Calculated properties

rev-vdW-DF2 run on HfZnCu2S2Te2 [No. 42], at 4 GPa finished: computed direct gap E_g,dir = 0.599 eV
DFT-HSE06 run on Ba3PtAu2P3 [R32] finished: compression modulus = 69 GPa
RS-DDH run on titanium(IV) oxide (TiO2) [No. 31], on the lattice of HfO2 finished: computed direct gap E_g,dir = 3.459 eV; vs measured: unstrained TiO2 (anatase, I41/amd): smallest direct gap 3.98 eV (experiment quoted from earlier work)
DFT-HSE06 run on AlInMgS4 [No. 82] finished: computed bandgap = 3.6 eV